Calculated properties

B1 Rb1 S3 (P2₁/c), (001) surface, 8.4 Å thick
functional: HSE
valence band maximum below the vacuum level: 5.38 eV

ScNbO4 (C2/c)
functional: WC
remark: doubtful: it includes the strain energy of another functional's geometry
ΔH_f: -3.20 eV/atom

ErH3O3 (P63/m), (0001) surface, 7.0 Å film
functional: GGA-PBEsol
remark: not the ground state
net magnetic moment μ: 0.43 μB per atom

Ba1 In1 Pd1 (P2₁3), (001) surface, 10.7 Å thick
functional: GGA-PBEsol
calculated bandgap energy: 0.00 eV

Co1 Si4 Ti1 (R3̄m), aluminum replacing silicon (6-fold site), 1/16 substitution
functional: r²SCAN
substitution energy: 0.02 eV

N3 Ta2 W1 (P6̄m2), neutral vacancy on the nitrogen sublattice (next to 6 Ta), 24 atoms/cell
functional: HSE
density of states N(E) averaged over approximately E_F ± 0.4 eV: 0.289 states/eV per atom

Cd1 Pb1 Sn1 Te3 (Imm2), (010) surface, 6.3 Å thick
functional: HSE
calculated bandgap energy: 0.68 eV

Cd2 S2 Te1 Zn1 (P3m1), (112̄0) surface, 6.2 Å thick
functional: HSE
electron affinity (EA): 3.60 eV

Au1 Fe1 Pt2 (R3̄m)
functional: r2SCAN+rVV10
density of states N(E) averaged over approximately E_F ± 0.2 eV: 0.590 states/eV per atom
average electron speed at the Fermi level: 6.216 10⁵ m/s
spin polarization near E_F: -39.19 %
largest atomic spin magnetic moment: 3.297 μ_B

C2 Mo1 Si1 Ti2 (P3m1), gallium replacing silicon (6-fold site), 1/8 substitution
functional: r²SCAN
remark: doubtful: the cells may differ in a second way, such as a distortion that only some of them made, so their differences needn't come from the stated change
avg. dopant–NN distance (6 neighbors): 2.716 angstrom

Al4 Ca5 (C2/m), tin replacing aluminum (next to 1 Al), 1/16 substitution
functional: SG4
remark: doubtful: it includes the strain energy of another functional's geometry
substitution energy: -1.41 eV

Au1 H2 Li1 (R3̄m), (112̄0) surface, 4.7 Å thick
functional: HSE
electron affinity (EA): 3.07 eV

Zn4SeSTe2 (I-4)
functional: PBEsol0
calculated bandgap energy: 2.97 eV

Cr3Ge (Pm-3n), Mn substituting for Ge, 1 in 8
functional: r²SCAN
a: 4.546 angstrom
avg. dopant–NN distance (12 neighbors): 2.531 angstrom
lattice volume change on a per-atom basis: -0.036 %

Al4 Mo1 Ru5 (P4/mmm), indium replacing aluminum (8-fold site), 1/16 substitution
functional: TM
density of states N(E) averaged over approximately E_F ± 0.4 eV: 0.707 states/eV per atom

S6 Se2 Sn3 Ta1 (Pm)
functional: rVV10
lowest Γ-point phonon frequency excluding acoustic modes (imaginary reported as negative): 35.05 cm-1

Be1 Se1 Te3 Zn3 (Cm), (010) surface, 8.3 Å thick
functional: HSE
calculated direct gap E_g,dir: 2.899 eV

gamma-magnesium orthogermanate
functional: SCAN0
cell volume per atom: 9.8 A^3/atom
observed: volume 10.01 Å³/atom (diffraction)

VZn8 (I4/mmm)
functional: GGA-PBEsol
density of states N(E) averaged over approximately E_F ± 0.4 eV: 0.507 states/eV per atom
spin polarization near E_F: 12.43 %
largest atomic spin magnetic moment: 0.916 μ_B

Cu5 Hf1 Sc4 (P4/mmm)
functional: DFT-LDA
density of states N(E) averaged over approximately E_F ± 0.2 eV: 0.870 states/eV per atom

Na4CuAgCl6 (Cmmm)
functional: GGA-PBEsol
remark: doubtful: the cell and its end members may not have kept one structure
ΔH_mix relative to Na₂AgCl₃ (I4/mmm) and Na₂CuCl₃ (I4/mmm): -0.412 meV per atom

AuAlS2 (P2/c), (010) surface, 3.5 Å film
functional: r²SCAN
⟨d_NN⟩: 2.295 angstrom
extent of the slab's atomic coordinates along the surface normal: 2.083 angstrom
separation of the closest pair of atoms: 2.267 angstrom

MgYNiCu (F-43m), (110) surface, 11.4 Å film
functional: HSE
remark: doubtful: it includes the strain energy of another functional's geometry
surface energy: 1.06 J/m^2

Ir2 Mg1 Rh1 Y3 Zn2 (Amm2), (010) surface, 6.2 Å thick
functional: PBEsol+DMFT
largest paramagnetic-state d-shell local moment at long times: 0.031 μ_B
largest instantaneous d-shell moment m_inst: 1.026 μ_B
quasi-particle mass in units of the bare band mass: 1.010